[PBEsol] Cu3Ni3LiGe (Amm2): enthalpy of formation = -0.1 eV atom⁻¹
[r²SCAN] ZrGeSi2O8 (P2/m), +2% (100) biaxial strain, out-of-plane dimension fixed: electron band mass = 0.61 m_e
[PBE+D3(BJ)] KNa2AuO2 (I4mm) (remark: doubtful; without LO-TO splitting): ω_max(Γ) = 575 cm⁻¹
[PBEsol] ordered Ga0.2Al0.8As (Cm): V/N = 23 Å^3/atom
[WC] TlInS2-III (P63/mmc), +2% biaxial strain in the (11-20) plane: V/N = 24 Å^3/atom [measured: unstrained TlInS2 (P63/mmc): volume 23.43 Å³/atom (diffraction)]
[PW91] NiMgO2 (R-3m), -2.4% isotropic strain within the (0001) plane: largest local spin magnetic moment μ_spin = 1.547 μ_B
[PET-OMat-S (machine-learned potential)] NbZrTiN3 (P3m1): V/N = 11 Å^3/atom
[PET-OMat-S (machine-learned potential)] ordered Si0.5Ge0.5 (P63mc), -1.5% isotropic strain within the (0001) plane: V/N = 21 Å^3/atom
[PET-OMat-S (machine-learned potential)] Sn4NiAu3 (P2/m): isotropic shear modulus μ (Hill approximation) = 21.49 GPa, aggregate Young's modulus Y (VRH) = 59.07 GPa
[PBE] Cr4NiMgO8 (F-43m), +3.6% isotropic strain within the (111) plane: largest local spin magnetic moment μ_spin = 2.823 μ_B
[PET-MAD-S 1.6 (machine-learned potential)] BaNaF3 (Pm-3m): bulk elastic modulus = 62 GPa
[PBEsol] ordered Sn0.25Si0.75 (P3m1): V/N = 23 Å^3/atom
[CHGNet 0.3.0 (machine-learned potential)] Co2MnGe (Fm-3m), pressure: 8 GPa: V/N = 11 Å^3/atom
[PET-OMat-S (machine-learned potential)] WZrCo2O8 (Amm2) (remark: not the ground state): V/N = 14 Å^3/atom
[PBEsol+SOC] B1 InN (remark: doubtful): DOS at E_F = 0.007 states/eV per atom
[PBEsol] Sn2Pd4Au3 (P-3m1): V/N = 20 Å^3/atom
[PBE] Ni5Pt (C2/m): net spin moment = 0.6 μB/atom
[r²SCAN] Cu5Ta2Ti3 (P3m1): calculated band-gap energy = 0.0 eV
[PBEsol] B2 AgMg (Pm-3m) (remark: without LO-TO splitting): ω_max(Γ) = 208 cm⁻¹
[PBEsol] Al3GaIn2N6 (Cm), +0.75% isotropic strain within the (001) plane: d_max from N to its first coordination shell = 2.164 Å, out-of-plane strain normal to (001) = -0.627 %
[PBE+D3] PbLi2GeS4 (I-4), -3% isotropic strain within the (001) plane: harmonic average of the effective mass of holes over crystal directions = 1.036 m_e, strain energy E_s = 4.296 meV per atom, mean in-plane stress (negative in compression) = -1.002 GPa
[PBEsol] Ni2GeO4 (Fd-3m), +1.5% biaxial strain in the (001) plane, other dimensions held: net spin moment = 0.6 μB/atom
[revPBE] WHfN2 (P-3m1) (remark: doubtful: it includes the strain energy of another functional's geometry): enthalpy of formation = -0.8 eV atom⁻¹
[LAK] Fe2CoO4 (Fd-3m), +1% isotropic strain within the (001) plane: largest local spin magnetic moment μ_spin = 4.168 μ_B